Within rev-vdW-DF2, LiGeCl3 (No. 161) is found to have a calculated band gap of 3.4 eV.
Measurements on LaIrSi (P213) find a band gap of 0 eV (LaIrSi (ZrOS) type, a metal, no gap). Within HSE06, LaIrSi (No. 198) is found to have a calculated band gap of 0.0 eV.
When ZnMoO4 (P2/c) is measured, the optical gap is 3.17 eV (at an unstated temperature, by optical absorption, on a powder of microcrystals). zinc molybdate (No. 215) was studied in r²SCAN+D4, where its calculated band gap equals 4.1 eV.
Ca2CdSnS4 (No. 25) was studied in r2SCAN, where its calculated band gap equals 0.3 eV.
Within r2SCAN, BaAuIn3 (I4mm) is found to have a calculated band gap of 0.0 eV.
In the lab, Li2CdSnS4 (orthorhombic, Pmn21) shows a band gap of 3.26 eV. Li2CdSnS4 (No. 121) was studied in r2SCAN, where its calculated band gap equals 2.4 eV.
Within HSE06, MnRuO3 (No. 148) is found to have a calculated band gap of 1.1 eV.
Ca3B10C4 (Amm2) (no spin) was studied in r2SCAN, where its calculated band gap equals 0.0 eV.
Within r²SCAN+U, AgWF8 (P21/m) is found to have a calculated band gap of 1.2 eV.
Experimentally, ZnTa2O6 (Pbcn) has a band gap of 4.36 eV. Within HSE06, zinc tantalate (No. 149) is found to have a calculated band gap of 4.6 eV.
CsZnAs (No. 194) was studied in HSE06, where its calculated band gap equals 1.1 eV.
LiAuS2 (C2/m) was studied in HSE06+D3, where its calculated band gap equals 1.4 eV.
Within HSE06, trigonal Bi2Ge2Te5 is found to have a calculated band gap of 1.0 eV.
Within HSE06, Rb2TlLuF6 (No. 4) is found to have a calculated band gap of 5.2 eV.
Hf3Rh3Ge2Sb (P-62m) was studied in r2SCAN, where its calculated band gap equals 0.0 eV.
holmium oxyhydroxide (No. 186) was studied in HSE06 (remark: 4f levels left out), where its calculated band gap equals 5.9 eV.
TlTmSe2 (R-3m) was studied in HSE06 (remark: 4f levels left out), where its calculated band gap equals 1.5 eV.
Within HSE06, CsMgSb (No. 129) is found to have a calculated band gap of 1.4 eV.
SrBiO2I (No. 12) was studied in HSE06, where its calculated band gap equals 4.1 eV.
Na3Ba2V2Se8 (No. 1) was studied in r2SCAN, where its calculated band gap equals 0.1 eV.
Within HSE06, Cs2HgSnSe4 (No. 121) is found to have a calculated band gap of 2.4 eV.
Within HSE06 with spin-orbit coupling, RaThBr6 (No. 148) is found to have a calculated band gap of 4.8 eV.
Within PBE, strontium gallium tantalate (No. 225) is found to have a calculated band gap of 4.0 eV.
Within evGW0, Bi2CdSe4 (C2/m) is found to have a calculated band gap of 1.6 eV.
Within r2SCAN, CaMg4GeAs2 (No. 164) is found to have a calculated band gap of 1.0 eV.
Measurements on AgSbS2 (phase not stated) find a band gap of 1.72 eV. Within HSE06, AgSbS2 (P2/c) is found to have a calculated band gap of 1.0 eV.
Sr2SnTe3 (No. 31) was studied in HSE06, where its calculated band gap equals 1.2 eV.
Within r²SCAN+U+rVV10, TlFeO2 (No. 46) is found to have a calculated band gap of 2.6 eV.
When KBiS2 (R-3m) is measured, the band gap is 1.55 eV (powder, diffuse reflectance). Within HSE06, beta-potassium bismuth sulfide is found to have a calculated band gap of 2.1 eV.
Ca2AsF (No. 122) was studied in r2SCAN, where its calculated band gap equals 1.1 eV.
Within HSE06, Rb2InBr5 (No. 63) is found to have a calculated band gap of 3.3 eV.
Within r²SCAN+rVV10, Ba2MgCl6 (No. 139) is found to have a calculated band gap of 5.2 eV.